Calculated properties

Within DFT-LDA, beta-BiNbO4 (remark: doubtful: it includes the strain energy of another functional's geometry) is found to have an enthalpy of formation of -2.40 eV atom⁻¹. TaTi2MoCo2 [Fmm2] was studied in SevenNet-l3i5 (machine-learned potential), where its shear modulus (VRH average) equals 45.33 GPa, its isotropic Young's modulus in the Voigt–Reuss–Hill (VRH) scheme equals 126.5 GPa, its Poisson's ratio (Voigt–Reuss–Hill average) equals 0.395, its aggregate compressional wave velocity VP equals 5.307 km s⁻¹, its transverse sound velocity vt of the polycrystalline aggregate equals 2.209 km s⁻¹ and its Debye temperature ΘD from the average sound velocity equals 304.3 K. Within HISS, Au2In5Sn3 [P1] is found to have a calculated E_gap of 0.00 eV. Within PET-MAD-S 1.6 (machine-learned potential), Ba2SrCa [P4mm] is found to have an elastic tensor component C44 of 11.43 GPa and a Poisson's ratio (Voigt–Reuss–Hill average) of 0.319. Hf2N2O [I4/mmm] was studied in DFT-LDA, where its volume equals 16.7 Å³/atom. Within r2SCAN meta-GGA, Al2SnTe [I-42d] is found to have an enthalpy of formation of -0.16 eV atom⁻¹. Within r2SCAN meta-GGA, TiTaWRu3 [P3m1] is found to have a product of resistivity and electron mean free path along the c direction of 8.864 10⁻¹⁶ Ω m². chalcopyrite BeSiN2 was studied in PET-MAD-S 1.6 (machine-learned potential), where its volume equals 8.3 Å³/atom. When BeSiN2 (Pna21) is measured, the volume is 8.36 Å³/atom (diffraction). AuCu4In [F-43m] was studied in DFT (PBEsol), where its mean density of states in a window of roughly ±0.2 eV centred on EF equals 0.378 states/eV per atom, its shear modulus (VRH average) equals 42.75 GPa, its isotropic Young's modulus in the Voigt–Reuss–Hill (VRH) scheme equals 116.4 GPa, its elastic tensor component C11 equals 182.0 GPa, its elastic tensor component C12 equals 119.0 GPa and its elastic tensor component C44 equals 52.46 GPa. Within DFT (PBEsol), ordered InAs0.75Sb0.25 [R3m] (-1% (0001) biaxial strain) is found to have a minimum optical phonon frequency ω_min at the Γ point (imaginary modes negative) of 28.79 cm-1. Within HSE06 hybrid DFT, K2TlAsCl6 [R3] is found to have a calculated lowest direct band-gap energy E_dir of 2.961 eV. LiLuRuH6 [F-43m] was studied in r2SCAN+D3(BJ)-ATM, where its electron effective mass m* equals 0.65 m_0. Within DFT (PBEsol), MnCo2Pb3 [Cmmm] (fixed MnCo2Sn3 cell) is found to have a mean density of states in a window of roughly ±0.2 eV centred on EF of 0.727 states/eV per atom, a spin polarization ratio near the Fermi energy of -11.94 % and a largest atomic spin magnetic moment of 2.666 μB. Within PET-OMAD-S (machine-learned potential), Cu2SnS3 [Imm2] (at 6 GPa) (remark: without LO-TO splitting) is found to have a top zone-centre optical mode of 375 cm-1. ordered K0.5Na0.5AuTe [Amm2] was studied in HSE06 hybrid DFT, where its enthalpy of formation equals -0.66 eV atom⁻¹. Na2SnO3 [C2/c] was studied in r2SCAN meta-GGA, where its total (electronic + ionic) dielectric constant equals 6.1. Within HSE06 hybrid DFT, Ti2Ru6B [Fm-3m] is found to have a Poisson's ratio (Voigt–Reuss–Hill average) of 0.328, an aggregate compressional wave velocity VP of 6.558 km s⁻¹, a transverse sound velocity vt of the polycrystalline aggregate of 3.318 km s⁻¹ and a Debye temperature ΘD from the average sound velocity of 468.8 K. Pd2RhAl [P4/mmm] was studied in HISS, where its volume equals 14.1 Å³/atom. Within DFT-LDA, CsLiZnTe2 [I-4m2] is found to have an electron effective mass m* of 0.16 m_0. Within r2SCAN meta-GGA, YAg [Cmcm] is found to have a calculated E_gap of 0.00 eV. In the lab, YAg (B2 (CsCl type), Pm-3m) shows a band gap of 0 eV (a metal, no gap). Within PET-OMat-S (machine-learned potential), ordered Cd0.75Zn0.25Te [Amm2] is found to have an enthalpy of formation of -0.46 eV atom⁻¹. Heusler TiRu2Al [Fm-3m] was studied in r2SCAN meta-GGA, where its electrical resistivity at 300 K equals 23.7 μΩ cm. Within r2SCAN-L, BeZn3Se2Te2 [Pmm2] (at 4.5 GPa) is found to have a volume of 22.6 Å³/atom. SrRhSi3 [I4mm] was studied in r2SCAN meta-GGA, where its ρ equals 5.040 g/cc, its average nearest-neighbor distance equals 2.553 Å, its a-axis lattice constant equals 4.257 Å, its c equals 9.991 Å and its mean distance d_avg of the 5 nearest atoms from the Rh site equals 2.398 Å. NbSnSeTe3 [P3m1] was studied in r2SCAN+rVV10 (remark: without LO-TO splitting), where its top zone-centre optical mode equals 267 cm-1. Within DFT (PBEsol), Mg4AsSe2Cl [I4/mmm] is found to have a hole effective mass (harmonic mean over directions) of 0.526 m_0, a shear modulus (VRH average) of 34.67 GPa, an isotropic Young's modulus in the Voigt–Reuss–Hill (VRH) scheme of 85.87 GPa, an elastic tensor component C11 of 117.0 GPa, an elastic tensor component C12 of 41.83 GPa and an elastic tensor component C13 of 32.64 GPa. Mg2InSbO6 [R3] was studied in SCAN (remark: doubtful: it includes the strain energy of another functional's geometry), where its enthalpy of formation equals -2.31 eV atom⁻¹. MnAlTe [F-43m] (fixed MnRhTe cell) was studied in DFT (PBEsol), where its minimum optical phonon frequency ω_min at the Γ point (imaginary modes negative) equals 65.52 cm-1. SrCaAuBi [F-43m] was studied in N12, where its enthalpy of formation equals -0.68 eV atom⁻¹. Within r2SCAN+rVV10, Sn2HfSiO6 [R3] (-1% (0001) biaxial strain) (remark: without LO-TO splitting) is found to have a top zone-centre optical mode of 728 cm-1. Within r2SCAN meta-GGA, InBiO2 [P63/mmc] (-2.4% biaxial strain in the (11-20) plane) (remark: without LO-TO splitting) is found to have a top zone-centre optical mode of 561 cm-1. Within HSE06 hybrid DFT, Sc6Ga2C [Fm-3m] (remark: doubtful: it includes the strain energy of another functional's geometry) is found to have an enthalpy of formation of -0.60 eV atom⁻¹.